| crystal | symmetry | system | functional | remark | result | experiment |
|---|---|---|---|---|---|---|
| Zr5Al2C3 | R-3m, #166 | - | r²SCAN | - | lattice constant a 3.329 Å; lattice constant c 51.78 Å; density 5.474 g/cm³; mean distance to the nearest neighbour 2.442 Å; shortest distance from Zr to its first shell of neighbours 2.257 Å; longest distance from Zr to its first shell of neighbours 2.387 Å | - |
| cotunnite (lead(II) chloride) | - | +4.5% biaxial strain parallel to (001), zero out-of-plane strain | PBE0@PBE | - | calculated smallest direct gap 5.608 eV | unstrained PbCl2 (orthorhombic, Pnma): band gap = 4.88 eV (298 K) |
| olivine lithium manganese arsenate | - | under uniaxial strain of -0.5% in the [001] direction | PBE | not the ground state | calculated band gap 0.71 eV | - |
| HfSi4C5 | I-4, #82 | - | SevenNet-l3i5 (machine-learned potential) | - | formation energy -0.23 eV per atom | - |
| ordered Mg0.375Cd0.625Te | Pm, #6 | - | PW91 | doubtful: it includes the strain energy of another functional's geometry | energy relative to the Amm2 order with 54% unlike pairs -0.248 meV/atom | - |
| NiAg | P4/mmm | - | r²SCAN | - | magnetic moment 0.22 μB per atom | - |
| Pb2SnTiO6 | P4/mmm, #123 | - | PBE | - | density 8.506 g/cm³; mean distance to the nearest neighbour 2.164 Å; lattice constant a 5.707 Å; lattice constant c 4.058 Å; mean distance from the Sn site to its 6 nearest neighbours 2.053 Å | - |
| NaPb3 | Pm-3m, #221 | - | rSCAN | doubtful: the k-mesh, or the interpolation on it, may be too coarse | density of states within about 0.2 eV of the Fermi level 0.491 states/eV per atom | - |
| ordered Ge0.75Sn0.25Se0.875Te0.125 | Pm, #6 | under biaxial strain of +3% in the (001) plane | mBJ | - | calculated band gap 0.22 eV | - |
| TiSi2O6 | C2, #5 | under uniaxial strain of -1.2% in the [010] direction | PBE | - | volume 15.2 Å³ per atom | - |
| Cs2Se (cesium selenide) | P63/mmc, #194 | under an applied pressure of 2 GPa | rVV10 | - | calculated band gap 2.05 eV | - |
| L12 TiPt3 | - | +2.4% biaxial strain parallel to (001), zero out-of-plane strain | r²SCAN | - | mean distance to the nearest neighbour 2.809 Å; shortest distance from Ti to its first shell of neighbours 2.809 Å; longest distance from Ti to its first shell of neighbours 2.842 Å | - |
| ordered PtGe0.25Si0.75 | Pm, #6 | - | WC | - | density of states within about 0.2 eV of the Fermi level 0.245 states/eV per atom | - |
| schuetteite (Hg3SO6) | P3121, #152 | under biaxial strain of +2.4% in the (0001) plane | rev-vdW-DF2 | - | energy relative to the unstrained cell 7.535 meV/atom; mean in-plane stress, positive in tension 3.366 GPa | - |
| Cr2O3 | R-3c | at 5 GPa | PBE | - | volume 9.5 Å³ per atom | Cr2O3 (R-3c) at ambient pressure: volume = 9.66 Å³/atom (diffraction) |
| Ti2NBr | P-6m2 | - | WC | - | density of states within about 0.2 eV of the Fermi level 0.637 states/eV per atom; mean Fermi velocity 2.528 10⁵ m/s | - |
| Ni (nickel) | - | - | PBE | - | volume 10.9 Å³ per atom | volume = 10.94 Å³/atom (293 K, diffraction) |
| NiSi2 | Fm-3m | - | RPBE | - | density of states at the Fermi level 0.308 states/eV per atom | - |
| HfVO4 | Cmmm, #65 | under uniaxial strain of +1.5% in the [001] direction | r²SCAN | - | largest spin moment on one atom 1.020 μB | - |
| YAlN2 | R3m, #160 | - | PBE | - | volume 14.4 Å³ per atom | - |
| PtCu | Cmmm, #65 | under an applied pressure of 12 GPa | PET-OMAD-S (machine-learned potential) | - | volume 12.9 Å³ per atom | - |
| TiO2 (titanium dioxide) | Pnma, #62 | - | revTPSS | - | calculated smallest direct gap 3.282 eV | TiO2 (anatase, I41/amd): smallest direct gap = 3.5 eV |
| BaMnO3 | R3m | +3% biaxial strain in the (0001) plane | PET-OMat-S (machine-learned potential) | - | volume 14.4 Å³ per atom | unstrained BaMnO3 (P63/mmc): volume = 13.03 Å³/atom (diffraction) |
| ScSi2NbO8 | I-4m2, #119 | under biaxial strain of +2.4% in the (001) plane | PBE | doubtful | electron effective mass 2.26 electron masses | - |
| SrPbSbI | Pmm2 | on the lattice of SrPbAsI | PBE+D3(BJ) | - | electron effective mass 0.80 electron masses | - |
| CoIr | R-3m, #166 | constrained to the CoFe lattice | PBEsol | - | density of states within about 0.2 eV of the Fermi level 1.169 states/eV per atom; mean Fermi velocity 4.520 10⁵ m/s; spin polarisation near the Fermi level 9.69 %; largest spin moment on one atom 0.720 μB; Drude plasma energy (mean over directions) 8.816 eV; Drude plasma energy (in the basal plane) 9.051 eV | - |
| EuNi2As2 | I4/mmm | - | PW91 | - | magnetic moment 1.36 μB per atom | - |
| Cu3Zn | Pm-3m | - | PBE | - | calculated band gap 0.00 eV | - |
| PbTiCSn | P3m1, #156 | under an applied pressure of 8 GPa | vdW-DF-cx | - | density of states within about 0.4 eV of the Fermi level 0.556 states/eV per atom | - |
| TaW2MoSe8 | Pmm2, #25 | +2% biaxial strain parallel to (010), zero out-of-plane strain | PBE+D3(BJ) | - | mean distance to the nearest neighbour 2.556 Å; shortest distance from Mo to its first shell of neighbours 2.552 Å; longest distance from Mo to its first shell of neighbours 2.558 Å | - |
| ZrAl | P4/mmm, #123 | under uniaxial strain of -1.6% in the [001] direction | vdW-DF-C09 | - | volume 18.9 Å³ per atom | - |
| Sr2HfNbO6 | P4/mmm, #123 | - | PBE | - | density of states within about 0.2 eV of the Fermi level 0.279 states/eV per atom | - |